Computed values

When beta′-molybdenum trioxide (P2$_{1}$/c, No. 14) is calculated with DFT-PBEsol, the theoretical minimum vertical band gap is 1.287 eV. Measurements on MoO3 (orthorhombic alpha-MoO3, Pnma) find a smallest direct gap of 3.2 eV (nanostructure, diffuse reflectance spectroscopy). We ran vdW-DF-C09 on BaTiO$_{3}$ (barium titanate) (Amm2, No. 38) (+3% [010]/[100] shear strain) and found that its E(ε) − E(0) is 4.681 meV/atom and its τ is 3.899 GPa. When C$_{12}$H$_{8}$N$_{2}$S$_{4}$ (P-1, No. 2) is calculated with mBEEF, the theoretical bandgap energy is 1.2 eV. We ran DFT-r2SCAN on Ca$_{2}$NbN$_{3}$ (C2/c, No. 15) (in the unit cell of Sr$_{2}$NbN$_{3}$) and found that its conduction-band effective mass is 1.12 m_0.